DFT results

According to r²SCAN, Al3GaSbAs3 (#160) (-2.4% axial strain in the [1-100] direction) has a lattice constant a of 4.031 Å, a lattice constant c of 40.32 Å, a density of 4.297 g/cm³, a mean distance to the nearest neighbour of 2.471 Å, a shortest distance from As to its first shell of neighbours of 2.448 Å and a longest distance from As to its first shell of neighbours of 2.485 Å.
According to r²SCAN, Al3P2As (#156) (+0.75% axial strain in the [1-100] direction) has a lattice constant a of 3.937 Å, a lattice constant c of 9.583 Å, a density of 2.826 g/cm³, a mean distance to the nearest neighbour of 2.383 Å, a shortest distance from Al to its first shell of neighbours of 2.370 Å and a longest distance from Al to its first shell of neighbours of 2.453 Å.
At the r²SCAN level, Ni2FeMn3 (#123) (-3% (110) biaxial strain) shows a lattice constant a of 2.884 Å, a lattice constant c of 8.483 Å, a density of 7.968 g/cm³, a mean distance to the nearest neighbour of 2.428 Å, a shortest distance from Ni to its first shell of neighbours of 2.418 Å and a longest distance from Ni to its first shell of neighbours of 2.884 Å.
According to r2SCAN+D3(BJ), elemental phosphorus (#10) has a lattice constant a of 4.485 Å, a lattice constant b of 3.288 Å, a lattice constant c of 5.566 Å, a density of 2.583 g/cm³, a mean distance to the nearest neighbour of 2.208 Å and a β of the conventional cell of 103.9 °. In experiments on P (phase not stated), the density is 1.82 g/cm³ (300 K).
According to r²SCAN, C40 chromium disilicide has a lattice constant a of 4.365 Å, a lattice constant c of 6.314 Å, a density of 5.171 g/cm³, a mean distance to the nearest neighbour of 2.452 Å, a shortest distance from Cr to its first shell of neighbours of 2.454 Å and a longest distance from Cr to its first shell of neighbours of 2.524 Å. Experiment gives it a = 4.422 Å and a density of 5 g/cm³ (300 K).
According to r²SCAN, MgCu2SiS4 (Pmn21) (-1.2% biaxial strain in the (010) plane) has a lattice constant a of 7.453 Å, a lattice constant b of 6.481 Å, a lattice constant c of 6.096 Å, a density of 3.470 g/cm³, a mean distance to the nearest neighbour of 2.207 Å and a shortest distance from S to its first shell of neighbours of 2.134 Å. Experiment gives MgCu2SiS4 (Pmn21) a = 7.563, b = 6.448, c = 6.179 Å (293 K, diffraction, on the paper's own axes). Experiment gives unstrained MgCu2SiS4 (orthorhombic, Pmn21) a density of 3.392 g/cm³ (from X-ray cell).
According to r²SCAN, InAuNi (#74) (+2% axial strain in the [010] direction) has a lattice constant a of 5.517 Å, a lattice constant b of 6.773 Å, a lattice constant c of 5.915 Å, a density of 11.13 g/cm³, a mean distance to the nearest neighbour of 2.637 Å and a shortest distance from Ni to its first shell of neighbours of 2.637 Å.
At the r²SCAN level, Mg4Se3Te (#8) shows a lattice constant a of 15.80 Å, a lattice constant b of 4.314 Å, a lattice constant c of 7.456 Å, a density of 3.417 g/cm³, a mean distance to the nearest neighbour of 2.603 Å and a β of the conventional cell of 118.0 °.
According to HSE06, B2NP (#115) (at p = 4 GPa) has a lattice constant a of 2.868 Å, a lattice constant c of 4.106 Å, a density of 3.274 g/cm³, a mean distance to the nearest neighbour of 1.717 Å, a shortest distance from P to its first shell of neighbours of 1.875 Å and a longest distance from P to its first shell of neighbours of 1.875 Å.
At the r²SCAN level, YScAlN3 (P3m1) (+0.8% uniaxial strain along [1-100]) shows a lattice constant a of 3.210 Å, a lattice constant c of 7.752 Å, a density of 4.897 g/cm³, a mean distance to the nearest neighbour of 2.216 Å, a shortest distance from Al to its first shell of neighbours of 2.141 Å and a longest distance from Al to its first shell of neighbours of 2.194 Å.
At the HSE06 level, ZnCd3Se4 (#160) (at p = 2 GPa) shows a lattice constant a of 4.207 Å, a lattice constant c of 41.55 Å, a density of 5.619 g/cm³, a mean distance to the nearest neighbour of 2.557 Å, a shortest distance from Se to its first shell of neighbours of 2.440 Å and a longest distance from Se to its first shell of neighbours of 2.626 Å.
According to r²SCAN, Ir5Fe (#65) has a lattice constant a of 3.835 Å, a lattice constant b of 11.45 Å, a lattice constant c of 3.813 Å, a density of 20.17 g/cm³, a mean distance to the nearest neighbour of 2.683 Å and a shortest distance from Fe to its first shell of neighbours of 2.676 Å.
According to r2SCAN+D3(BJ), magnesium telluride (#166) (+1% (0001) biaxial strain) has a lattice constant a of 4.664 Å, a lattice constant c of 21.20 Å, a density of 3.789 g/cm³, a mean distance to the nearest neighbour of 2.796 Å, a shortest distance from Mg to its first shell of neighbours of 2.796 Å and a longest distance from Mg to its first shell of neighbours of 2.877 Å. As measured, unstrained MgTe (wurtzite, P63mc) has a density of 3.85 g/cm³.
At the r²SCAN level, InCd2AgS4 (#121) (-1.5% (001) biaxial strain) shows a lattice constant a of 5.804 Å, a lattice constant c of 11.78 Å, a density of 4.818 g/cm³, a mean distance to the nearest neighbour of 2.500 Å, a shortest distance from Cd to its first shell of neighbours of 2.540 Å and a longest distance from Cd to its first shell of neighbours of 2.540 Å.
At the r²SCAN level, IrRu3 (#194) shows a lattice constant a of 5.425 Å, a lattice constant c of 4.287 Å, a density of 15.06 g/cm³, a mean distance to the nearest neighbour of 2.652 Å and a shortest distance from Ru to another atom of 2.649 Å.
At the r2SCAN+rVV10 level, ottemannite ditin trisulfide (-1% (001) biaxial strain) shows a lattice constant a of 8.882 Å, a lattice constant b of 3.722 Å, a lattice constant c of 14.24 Å, a density of 4.708 g/cm³, a mean distance to the nearest neighbour of 2.558 Å and a shortest distance from Sn to its first shell of neighbours of 2.513 Å. In the lab, Sn2S3 (Pnma) shows a = 8.864, b = 3.747, c = 14.02 Å (diffraction, on the paper's own axes). In the lab, unstrained Sn2S3 (ottemannite, Pnma) shows a density of 4.87 g/cm³ (synthetic).
At the r2SCAN+D3(BJ) level, As2Se3 (C2/m) (+1.5% uniaxial strain along [100]) shows a lattice constant a of 13.84 Å, a lattice constant b of 3.730 Å, a lattice constant c of 9.452 Å, a density of 5.285 g/cm³, a mean distance to the nearest neighbour of 2.481 Å and a shortest distance from As to its first shell of neighbours of 2.418 Å. In experiments on As2Se3 (C2/m), a = 13.37, b = 3.73, c = 9.31 Å (powder, diffraction, on the paper's own axes). In experiments on unstrained As2Se3 (amorphous, glass), the density is 4.64 g/cm³.
At the r2SCAN+D3(BJ) level, Ti3Zr3Te4 (#38) shows a lattice constant a of 5.105 Å, a lattice constant b of 5.105 Å, a lattice constant c of 18.12 Å, a density of 6.521 g/cm³, a mean distance to the nearest neighbour of 2.863 Å and a shortest distance from Ti to its first shell of neighbours of 2.832 Å.
According to r²SCAN, TiAgAl2 (Fm-3m) has a lattice constant a of 6.359 Å, a density of 5.416 g/cm³ and a mean distance to the nearest neighbour of 2.754 Å.
According to r²SCAN, Al3ZnSr3Si2 (#189) has a lattice constant a of 7.219 Å, a lattice constant c of 4.630 Å, a density of 3.699 g/cm³ and a mean distance to the nearest neighbour of 2.887 Å.
According to r²SCAN, MoV2TaO6 (#146) (remark: doubtful) has a lattice constant a of 5.102 Å, a lattice constant c of 14.65 Å, a density of 7.159 g/cm³, a mean distance to the nearest neighbour of 2.027 Å, a shortest distance from O to its first shell of neighbours of 1.961 Å and a longest distance from O to its first shell of neighbours of 2.157 Å.
At the PBEsol level, Te (Pm-3m) (at 1.5 GPa) shows a lattice constant a of 3.127 Å, a density of 6.927 g/cm³, a mean distance to the nearest neighbour of 3.127 Å, a shortest distance from Te to its first shell of neighbours of 3.127 Å, a longest distance from Te to its first shell of neighbours of 3.127 Å and a change in volume of -2.358 %. As measured, Te (metallic, P3121) at ambient pressure has a density of 6.25 g/cm³ (293 K).
At the r²SCAN level, Ag2ScF5 (Immm) (at 3 GPa) shows a lattice constant a of 4.007 Å, a lattice constant b of 5.556 Å, a lattice constant c of 9.877 Å, a density of 5.373 g/cm³, a mean distance to the nearest neighbour of 2.103 Å and a shortest distance from F to its first shell of neighbours of 1.994 Å.
At the PBEsol level, alpha-lithia (+3% axial strain in the [111] direction) shows a lattice constant a of 4.613 Å, a density of 2.023 g/cm³, a mean distance to the nearest neighbour of 1.981 Å, a shortest distance from O to its first shell of neighbours of 1.981 Å, a longest distance from O to its first shell of neighbours of 2.046 Å and a mean transverse strain of -0.608 %. In experiments on unstrained Li2O (CaF2 type, Fm-3m), the density is 2.013 g/cm³. In experiments on unstrained Li2O (antifluorite, Fm-3m), a = 4.628 Å.